Al5P2As2Sb (space group R3m)
functional: PET-OMAD-S (machine-learned potential)
ΔH_f: -0.4 eV atom⁻¹

titanium hafnium oxide (Ti2HfO5) (space group Cm), biaxial ε_∥ = -2.4%, (001) plane
functional: MACE-MPA-0 (machine-learned potential)
volume: 12 A^3/atom

Pb2HfTiO6 (space group R3m), +1% biaxial strain in the (11-20) plane
functional: PET-OMat-S (machine-learned potential)
volume: 14 A^3/atom

intermetallic FeCoGa2 (space group P4/mmm), constrained to the FePtGa2 lattice
functional: DFT (PBEsol)
average nearest-neighbor distance ⟨d_NN⟩: 2.562 Å
mean distance d_avg of the 14 nearest atoms from the Co site: 2.732 Å

zinc copper manganese oxide (ZnCuMn4O8) (space group F-43m)
functional: DFT (PBEsol)
volume: 10 A^3/atom

yttrium scandium indium nitride (YSc3InN5) (space group R3m)
functional: DFT (PBE)
calculated band-gap energy: 0.5 eV

intermetallic Ti3Al5 (space group P4/mmm)
functional: EAM (force field)
volume: 17 A^3/atom

RbMgBi (space group P4/nmm)
functional: DFT (PBEsol)
volume: 35 A^3/atom

ordered In0.5Ga0.5N (space group P-4m2), biaxial ε_∥ = -0.5%, (001) plane
functional: GFN1-xTB (tight binding)
remark: without LO-TO splitting
highest Γ-point phonon frequency: 440 cm⁻¹

indium nitride (InN) (space group P63/mmc)
functional: DFT (PBEsol)
relative energy vs. the wurtzite polymorph: 334.6 meV per atom

RhIr5Al6 (space group P4/mmm), on the lattice of RhCo5Al6
functional: DFT (PBEsol)
calculated band-gap energy: 0.0 eV

intermetallic Co2Pd (space group P4/mmm)
functional: DFT (PBEsol)
volume: 15 A^3/atom

β-InSe, biaxial ε_∥ = -4.5%, (0001) plane
functional: r2SCAN+D3(BJ)-ATM
volume: 28 A^3/atom

vanadium telluride (V2Te3) (space group R-3)
functional: DFT (LDA)
mean density of states in a window of roughly ±0.2 eV centred on E_F: 1.196 states/eV per atom
spin polarization near E_F: 71.49 %
largest atomic spin magnetic moment: 1.863 μ_B

intermetallic Ni3Fe (space group Fm-3m)
functional: r2SCAN+rVV10
net magnetization: 1.2 μB per atom
measured: Ni3Fe (Cu3Au type, Pm-3m): saturation moment per atom = 1.2 μB (0 K, ordered state)

hafnium tin oxide (HfSn2O6) (space group I4/mmm)
functional: DFT (LDA)
calculated minimum vertical band gap: 0.932 eV

platinum nickel silicide (PtNiSi2) (space group Pmn21), +0.75% uniaxial strain parallel to [010]
functional: MACE-MPA-0 (machine-learned potential)
volume: 14 A^3/atom

Pd3Fe (space group C2/m)
functional: DFT (PBE)
mean density of states in a window of roughly ±0.2 eV centred on E_F: 0.910 states/eV per atom
⟨v_F⟩: 3.287 10⁵ m/s
spin polarization near E_F: -66.20 %
largest atomic spin magnetic moment: 3.313 μ_B
measured: Pd3Fe (Pm-3m): ordered moment = 2.86 μB (for Fe, ordered alloy, neutron diffraction)

L12 ScAl3 (space group Pm-3m)
functional: DFT (PBE)
remark: doubtful
⟨v_F⟩: 7.184 10⁵ m/s

Ti2CrMoAl12 (space group P4/mmm)
functional: DFT (PBE)
remark: doubtful: it includes the strain energy of another functional's geometry
ΔH_f: -0.3 eV atom⁻¹

ZrSi2N4 (space group Cc)
functional: DFT (PBE)
ΔH_f: -1.0 eV atom⁻¹

intermetallic Pd2AuAgZn2 (space group P-6m2), constrained to the Li2AuAgZn2 lattice
functional: DFT (PBE)
mean density of states in a window of roughly ±0.2 eV centred on E_F: 0.334 states/eV per atom

CuBiSCl2 (space group Cmcm), -2% uniaxial strain parallel to [010]
functional: DFT (PBE)
lattice constant a: 4.111 Å
b lattice parameter: 12.87 Å
unit-cell edge length c: 8.484 Å
mass density: 5.556 g/cc
average nearest-neighbor distance ⟨d_NN⟩: 2.559 Å
minimum distance from Bi to its nearest neighbors: 2.728 Å
measured: CuBiSCl2 (Cmcm): a = 3.969, b = 12.786, c = 8.597 Å (X-ray diffraction on powder and single crystals, on the paper's own axes)

HgZn2Sn3P6 (space group P-4m2), +2% biaxial strain in the (110) plane
functional: PW91
calculated band-gap energy: 0.0 eV

ordered Ge0.25Si0.75 (space group Imm2), biaxial ε_∥ = +0.5%, (010) plane
functional: Tersoff (force field)
volume: 21 A^3/atom

lithium silver antimonide (LiAg2Sb) (space group Fm-3m)
functional: DFT (PBE)
mean density of states in a window of roughly ±0.2 eV centred on E_F: 0.122 states/eV per atom

PbSnS2 (space group R-3m), +1% biaxial strain in the (11-20) plane
functional: DFT (LDA)
volume: 24 A^3/atom

ordered In0.5Ga0.5S (space group P-6m2), constrained to the InGaSe2 lattice
functional: PBE+D3(BJ)
calculated band-gap energy: 0.6 eV

silver tantalum sulfide (AgTaS3) (space group R3c)
functional: PET-OMAD-S+D3(BJ) (machine-learned potential)
shear modulus (VRH average): 13.38 GPa
isotropic Young's modulus in the Voigt–Reuss–Hill (VRH) scheme: 38.39 GPa
elastic modulus C11: 122.8 GPa
elastic modulus C12: 106.0 GPa
elastic modulus C13: 78.74 GPa
elastic modulus C33: 117.0 GPa

2H-CuAlO2 (space group P63/mmc), -1.5% uniaxial strain parallel to [0001]
functional: DFT (PBEsol)
remark: doubtful
mean transverse normal strain: 0.429 %

tantalum tungsten nitride (TaW2N3) (space group P-6m2), biaxial ε_∥ = -1%, (0001) plane
functional: DFT (PBE)
out-of-plane strain ε_⊥ for the (0001) orientation: 0.663 %

W2Mo2SeTe7 (space group Pm), sheared by +2.25% between the [010] and [001] axes
functional: rVV10
mean density of states in a window of roughly ±0.4 eV centred on E_F: 0.317 states/eV per atom
energy difference ΔE with respect to the unstrained lattice: 0.845 meV per atom
τ: 0.453 GPa